Computed values

When V$_{5}$Sr$_{6}$C$_{5}$F$_{12}$ (P-4m2) is calculated with r2SCAN, the volume is 14 Å³/atom. Experiment gives HgSe (F-43m) a volume of 28.07 Å³/atom (diffraction). When HgSe (C2/c) is calculated with r²SCAN+D4, the volume is 28 Å³/atom. When Lu2ZnS4 (R-3m) is calculated with r2SCAN, the volume is 22 Å³/atom. When Cs3Ti2S2Br7 (Cmcm) is calculated with r2SCAN, the volume is 33 Å³/atom. When the lithium aluminum titanium oxide LiAlTiO$_{4}$ (Pnma) is calculated with r²SCANh, the volume is 9 Å³/atom. We ran r²SCAN+U on the thallium barium copper oxide TlBaCuO$_{2}$ (Pnma) and found that its volume is 21 Å³/atom. When the cadmium zinc oxide CdZnO$_{2}$ (Pmc2$_{1}$) is calculated with r2SCAN, the volume is 14 Å³/atom. We ran r²SCAN+D4 on Li4ThTe4 (P-3m1) and found that its volume is 29 Å³/atom. When Ti$_{2}$Ba$_{2}$NF$_{9}$ (P-1) is calculated with r²SCANh, the volume is 15 Å³/atom. We ran r²SCAN+rVV10 on the lanthanum indium telluride LaInTe (P4/nmm) and found that its volume is 31 Å³/atom. We ran r2SCAN on the iron aluminum nitride FeAlN$_{2}$ (P-4m2) and found that its volume is 11 Å³/atom. We ran r2SCAN on VMo3N4 (P63mc) and found that its volume is 10 Å³/atom. We ran r²SCAN+rVV10 on Ni$_{5}$SiTe$_{2}$ (I4/mmm) and found that its volume is 16 Å³/atom. We ran PBE0 on Cs2Rb3KTa2O8 (R3) and found that its volume is 24 Å³/atom. When LiNaSb$_{2}$Se$_{4}$ (R-3m) is calculated with r2SCAN, the volume is 25 Å³/atom. We ran r2SCAN on W$_{2}$SnTi$_{2}$PbO$_{12}$ (C2) and found that its volume is 12 Å³/atom. We ran r²SCAN+rVV10 on Al$_{4}$AgSb$_{3}$Te$_{2}$ (I-4m2) and found that its volume is 30 Å³/atom. When MgPtBe$_{2}$ intermetallic (Cmcm) is calculated with PBEsol, the volume is 14 Å³/atom. When Ta$_{2}$VRh intermetallic (Fm-3m) is calculated with revTPSS, the volume is 15 Å³/atom. Measurements on Ta2O5 (Pmmm) find a volume of 12.73 Å³/atom (diffraction). When Ta2O5 (C2) is calculated with HSE06, the volume is 14 Å³/atom. We ran r2SCAN on the calcium vanadium oxide CaV$_{4}$O$_{11}$ (C2/m) and found that its volume is 15 Å³/atom. We ran rev-vdW-DF2 on the sodium tungsten nitride NaWN$_{2}$ (R-3m) and found that its volume is 11 Å³/atom. When Mg$_{2}$HfRh$_{2}$Ag intermetallic (P4/mmm) is calculated with PBEsol, the volume is 16 Å³/atom. We ran r²SCAN+rVV10 on the tin bismuth antimonide SnBi$_{2}$Sb$_{2}$ (P3m1) and found that its volume is 31 Å³/atom.